* tetragonal ordered Cs0.125K0.875Si (P4122, No. 91): r2SCAN+rVV10 average volume per atom 30.2 Å³ per atom
* monoclinic La2HgTiO6 (P21/c, No. 14): r2SCAN average volume per atom 13.8 Å³ per atom
* orthorhombic Hg2Cd3ZnF12 (Pmm2, No. 25): r2SCAN+rVV10 average volume per atom 12.8 Å³ per atom
* rhombohedral Ni4Ga3Ge4 (R-3m, No. 166): LDA average volume per atom 14.0 Å³ per atom
* trigonal CsY2AuO4 (P-3m1, No. 164): r2SCAN average volume per atom 17.5 Å³ per atom
* orthorhombic LiNi4Zn4GaGe2 (Imma, No. 74): r2SCAN+rVV10 average volume per atom 12.9 Å³ per atom
* tetragonal Ni2Cu2Zn3 (I4/mmm, No. 139): r2SCAN average volume per atom 11.8 Å³ per atom
* monoclinic RbPd2As2 (C2/m, No. 12): r2SCAN average volume per atom 25.1 Å³ per atom
* tetragonal Ba4W3TeO16 (P-4, No. 81): r2SCAN average volume per atom 16.9 Å³ per atom
* cubic boron arsenide: r2SCAN average volume per atom 13.7 Å³ per atom [experiment: volume = 13.63 Å³/atom (diffraction)]
* monoclinic Cs2NaY4CuTa8O28 (C2, No. 5): HSE06 average volume per atom 14.6 Å³ per atom
* tetragonal Li7BiS2 (I41md, No. 109): r2SCAN+rVV10 average volume per atom 16.8 Å³ per atom
* rhombohedral CuIn5S8 (R-3m, No. 166): HSEsol average volume per atom 21.6 Å³ per atom
* trigonal Mo6Cd7C4O4 (P-3m1, No. 164): r2SCAN average volume per atom 14.6 Å³ per atom
* Ba3GaN3 (C2/m): r2SCAN average volume per atom 19.9 Å³ per atom
* rhombohedral MgVS2 (R-3m, No. 166): r2SCAN+rVV10 average volume per atom 16.7 Å³ per atom